{"formula": "arsenic selenide", "sg": "P21/c, monoclinic", "case": "freestanding sheet, 1L", "xc": "HSE06@PBE", "theoretical smallest valence-to-conduction band gap at the same k-point [eV]": 2.437, "observed": "bulk As2Se3 (phase not stated): smallest direct gap 2.2 eV (single crystal, optical absorption and photoconduction)"}
{"formula": "wurtzite ZnO", "sg": "P63mc", "case": "(10-10) surface, 5.7 Å film", "xc": "PW91", "EA [eV]": 4.53, "observed": "electron affinity 4.6 eV ((10-10) face)"}
{"formula": "Co-Pd compound Co2Pd", "sg": "P-3m1, trigonal", "case": "(11-20) facet, 5.1 Å thick layer", "xc": "LDA", "work function [eV]": 4.86}
{"formula": "rutile (titanium dioxide)", "case": "Si_Ti, sublattice concentration 1/8", "xc": "PBEsol", "lattice parameter a [angstrom]": 4.551, "unit cell dimension c [angstrom]": 2.920, "average bond length at the dopant site (6 nearest neighbors) [angstrom]": 1.828, "volumetric strain based on volume per atom [%]": -2.949}
{"formula": "ordered Ta0.5Nb0.5AsSb0.5P0.5", "sg": "Cm, monoclinic", "xc": "PBEsol", "formation energy per atom [eV atom⁻¹]": -0.48}
{"formula": "ordered Mg0.4Zn0.6O", "sg": "R3m, rhombohedral", "xc": "PBE+D3(BJ)", "remark": "doubtful: it includes the strain energy of another functional's geometry", "formation energy per atom [eV atom⁻¹]": -1.90}
{"formula": "Ti2BC", "sg": "P21/m", "case": "(100) surface, 13.1 Å film", "xc": "PBE", "theoretical band gap [eV]": 0.00}
{"formula": "AlB3N2P2", "sg": "Cm, monoclinic", "case": "freestanding sheet, 1L", "xc": "PBE+D3(BJ)", "cleavage energy [J m⁻²]": 0.38}
{"formula": "quartz (silica)", "sg": "P3221, trigonal", "case": "(0001) facet, 14.7 Å thick layer", "xc": "HSE06@PBE", "EA [eV]": 4.29, "observed": "SiO2 (amorphous): electron affinity 0.9 eV (298 K)"}
{"formula": "ordered In0.4Ga0.2Al0.4As (11-20) surface", "sg": "R3m, rhombohedral", "case": "4.1 Å thick layer", "xc": "PET-MAD-S 1.6 (machine-learned potential)", "surface energy [J m⁻²]": 0.55}
{"formula": "CHfN2Ti2", "sg": "I4/mmm, tetragonal", "xc": "RPBE", "N(E) within ~0.2 eV of E_F [states/eV per atom]": 0.364}
{"formula": "Ni-Cu compound NiCu6", "sg": "C2/m, monoclinic", "case": "(100) facet, 8.4 Å thick layer", "xc": "PBE", "N(E) within ~0.2 eV of E_F [states/eV per atom]": 0.443}
{"formula": "Ru-Cu-Al compound RuCuAl4", "sg": "I422, tetragonal", "xc": "PBE", "lowest optical phonon frequency at Γ (imaginary shown as negative) [cm⁻¹]": 140.4}
{"formula": "Mg-Ag compound MgAg3", "case": "slab cut parallel to the (100) plane, ~8 Å thick, outermost Mg replaced by Cd", "xc": "LDA", "work function [eV]": 4.64}
{"formula": "ordered Ta0.5Nb0.5WS4", "sg": "Cmm2, orthorhombic", "xc": "PBEsol", "formation energy per atom [eV atom⁻¹]": -0.73}
{"formula": "rhombohedral molybdenum disulphide", "case": "freestanding sheet, number of layers: 5", "xc": "HSE06@PBE", "remark": "doubtful", "ionization energy [eV]": 5.14, "observed": "MoS2 (2H monolayer, P63/mmc): ionisation energy 6.02 eV (monolayer, UPS)"}
{"formula": "ordered W0.5Mo0.5Ge0.5Si1.5 (010) surface", "sg": "Amm2, orthorhombic", "case": "9.2 Å thick layer", "xc": "SevenNet-0 (machine-learned potential)", "surface energy [J m⁻²]": 0.98}
{"formula": "wurtzite MgTe", "sg": "P63mc", "case": "(10-10) surface, 12.0 Å film", "xc": "LDA", "EA [eV]": 3.92}
{"formula": "CSi2 (10-10) surface", "sg": "P-3m1, trigonal", "case": "11.1 Å thick layer", "xc": "rev-vdW-DF2", "theoretical band gap [eV]": 0.00}
{"formula": "MnP-type PdGe", "sg": "Pnma", "case": "(001) surface, 12.7 Å film", "xc": "LDA", "work function [eV]": 4.76}
{"formula": "tantalum diselenide", "sg": "P63/mmc, hexagonal", "case": "freestanding sheet, number of layers: 3", "xc": "PBE+D3(BJ)", "work function [eV]": 5.41, "observed": "TaSe2 (P63/mmc): work function 5.5 eV (film, 4 layers, in-situ ultraviolet photoemission)"}
{"formula": "anatase HfO2", "sg": "I41/amd", "case": "(001) surface, 13.2 Å film", "xc": "PBE", "surface energy [J m⁻²]": 1.24}
{"formula": "zirconium disulfide (001) surface", "sg": "P21/c, monoclinic", "case": "6.2 Å thick layer", "xc": "PBEsol", "EA [eV]": 5.21}
{"formula": "monoclinic ZrO2", "sg": "P21/c", "case": "(010) surface, 10.5 Å film", "xc": "HSE06@PBE", "ionization energy [eV]": 4.83}